compound & space group & system & theory & remark & atomic volume [Å3/atom] & experiment \\
\hline
ditantalum nitride (Ta2N) & I4_1/amd & - & LDA & - & 12.7 & - \\
Zr2Ti2VN5 & R-3m & - & SevenNet-0 (machine-learned potential) & - & 10.6 & - \\
HfGeSi4N8 & I-4 & +1.5% uniaxial strain along [001] & PBEsol & - & 10.8 & - \\
HgIn2Te4 & Aem2 & - & PET-OMat-S (machine-learned potential) & - & 37.5 & HgIn2Te4 (I-4): volume 33.81 Å³/atom (diffraction) \\
Mg2SSe & P3m1 & - & PBEsol & - & 24.3 & - \\
Fe7Ni & Im-3m & +1.5% uniaxial strain along [110] & MACE-MPA-0 (machine-learned potential) & - & 11.9 & - \\
In2AlAs3 & I-4m2 & - & PBE+D3(BJ) & - & 26.3 & - \\
Cs3CuF5 & P4/mbm & - & MACE-MPA-0 (machine-learned potential) & - & 23.8 & - \\
Sc3AlN4 & Pm & - & CHGNet 0.3.0 (machine-learned potential) & doubtful & 12.6 & - \\
bcc potassium metal & - & - & r²SCAN & - & 76.4 & volume 71.77 Å³/atom (66 K, diffraction) \\
Ba2Ti2Fe2As4O & I4/mmm & - & PET-MAD-S 1.6 (machine-learned potential) & - & 19.9 & volume 20.16 Å³/atom (298 K, diffraction) \\
Sr4As2O & I4/mmm & - & PBEsol & - & 26.9 & - \\
W3Mo2N5 & P-6m2 & +0.8% uniaxial strain along [11-20] & PET-MAD-S 1.6 (machine-learned potential) & - & 10.2 & - \\
titanium orthosilicate (TiSiO4) & F-43m & - & PBE & - & 20.9 & - \\
gamma′-NbCo3 & - & - & MACE-MPA-0 (machine-learned potential) & - & 12.2 & - \\
elpasolite cesium sodium scandium chloride & - & - & PET-OMAD-S (machine-learned potential) & - & 28.3 & - \\
Bi3SbTe6 & Pm & +3% biaxial strain in the (001) plane & PBE+D3(BJ) & - & 34.0 & - \\
MnCoPt & P3m1 & - & PBE & - & 13.5 & - \\
La2Co3 & Cmce & +3% uniaxial strain along [100] & MACE-MPA-0 (machine-learned potential) & - & 19.3 & unstrained La2Co3 (Cmce): volume 19.59 Å³/atom (diffraction) \\
rorisite (CaFCl) & - & +2.4% biaxial strain in the (100) plane & PBE & - & 18.2 & unstrained CaFCl (P4/nmm): volume 17.23 Å³/atom (diffraction) \\
cadmium(II) sulfide (CdS) & P6_3/mmc & - & PBEsol & - & 20.1 & CdS (F-43m): volume 24.81 Å³/atom (diffraction) \\
MnCoPd3Pt3 & Pmm2 & - & PBE & - & 14.8 & - \\
SnSi5C6 & C2 & +2.4% biaxial strain in the (100) plane & SevenNet-0 (machine-learned potential) & - & 11.8 & - \\
Y2HfZrO7 & Cm & - & PBEsol & - & 16.0 & - \\